Simulation summary

PBEsol run on palladium tin phosphide (Pd5SnP) (space group P4/mmm) finished: B0 = 184 GPa
PBEsol run on Hg3Zn3SSe5 (space group P3m1), (0001) biaxial strain, ε = +3.6% finished: volume = 26.1 Å3/atom
r2SCAN+D3(BJ) run on Sb3AsS3 (space group R-3m) (remark: doubtful: the reference from which the result counts may be unsound) finished: E_f = -0.21 eV atom⁻¹
r2SCAN run on Sr3Ga3Si2SbO14 (space group P321) finished: density ρ = 4.773 g/cm^3, mean distance to the closest neighbouring atom = 1.841 angstrom, lattice constant a = 8.294 angstrom, c-axis lattice parameter = 5.104 angstrom, average distance from the Sr site to its 8 nearest neighbors = 2.679 angstrom
HSE06 run on Ca2La2Pd2CuAg (space group Cm), at 1.5 GPa finished: calculated E_gap = 0.00 eV
optB86b-vdW run on CH3SnNO (space group Pnma) finished: calculated Eg^dir = 4.704 eV
PET-OMat-S (machine-learned potential) run on U2RuGa8 intermetallic (space group P4/mmm), +0.8% strain applied along the [001] axis (remark: not the ground state) finished: volume = 18.8 Å3/atom [measured: unstrained U2RuGa8 (P4/mmm): volume 18.53 Å³/atom (diffraction)]
PET-OMAD-S (machine-learned potential) run on AlIn3Ga4As6Sb2 (space group Pm) finished: Debye temperature (elastic) = 257.8 K
PBEsol+DMFT run on CrCu4 (space group I4/m) finished: largest local d moment surviving at long times in the paramagnet = 3.958 μ_B, maximum instantaneous local moment of a d shell = 4.098 μ_B
HSE06 run on beryllium zinc selenide (BeZn3Se4) (space group P-43m), ε = +3% along [001], all other strain components zero finished: calculated Eg^dir = 2.730 eV, hole eff. mass (directional harmonic avg.) = 0.356 mₑ, strain energy = 5.714 meV per atom, uniaxial stress (tension positive) = 2.804 GPa
LAK run on Al2GaN2As (space group I4mm) finished: refractive index at a wavelength of 193 nm = 1.961, Im(ñ) at 193 nm = 2.008
PBEsol run on CaC2 (space group I4/mmm), -3.6% biaxial strain in the (110) plane finished: out-of-plane strain ε⊥ for the (110) orientation = 1.244 %
PBEsol run on zinc-blende BeTe, +4.5% shear deformation between [110] and [001] finished: calculated E_gap = 1.54 eV [measured: unstrained BeTe (zinc blende, F-43m): band gap 2.8 eV (300 K, indirect, optical reflection)]
BLYP run on NiCu6Zn (space group P4/mmm), +1.5% biaxial strain in the (001) plane finished: N(E) within ~0.2 eV of EF = 0.337 states/eV per atom
PBEsol+D3(BJ) run on PbH3BCl5NSi (space group P21/m) finished: electron effective mass m* = 0.89 mₑ
r2SCAN-L run on SrAsH (space group R3m), +1.5% (0001) biaxial strain, out-of-plane dimension fixed finished: hole eff. mass (directional harmonic avg.) = 0.308 mₑ, median energy of optical excitations = 4.363 eV, strain energy = 2.238 meV per atom, mean biaxial stress (tension positive) = 1.304 GPa
PBEsol run on calcium hafnium niobium selenide (Ca2HfNbSe6) (space group P4/mmm) finished: E_f = -1.05 eV atom⁻¹
r2SCAN run on Cr3Ni2 (space group P4/mmm) (remark: doubtful) finished: C13 = 111.7 GPa, C33 = 244.7 GPa, C44 = 115.8 GPa, maximum site-projected spin moment = 3.036 μ_B, element-resolved orbital moment for the most magnetic element = -0.010 μ_B, Hill-averaged Poisson ratio = 0.257
SevenNet-0 (machine-learned potential) run on Mn3Pt intermetallic (space group P-4m2) (remark: doubtful) finished: volume = 12.8 Å3/atom [measured: Mn3Pt (Pm-3m): volume 14.08 Å³/atom (diffraction)]
HSE06 run on Cd2Mg4S5Se (space group P3m1) finished: volume = 24.1 Å3/atom
PBEsol run on CrZn intermetallic (space group P4/nmm), 90° spin spiral finished: volume = 12.5 Å3/atom
TASK run on 2H-WTe2 (space group P63/mmc), ε = +1.5% along [11-20], all other strain components zero finished: calculated Eg^dir = 1.067 eV
SevenNet-0 (machine-learned potential) run on SrAlGeH (space group P3m1), +2% biaxial strain in the (10-10) plane, other dimensions held finished: wavenumber of the lowest-lying optical phonon at the Brillouin zone centre (negative if imaginary) = 75.68 cm⁻¹
PBEsol run on Ti2Nb4Ni9 intermetallic (space group P-1) finished: volume = 12.9 Å3/atom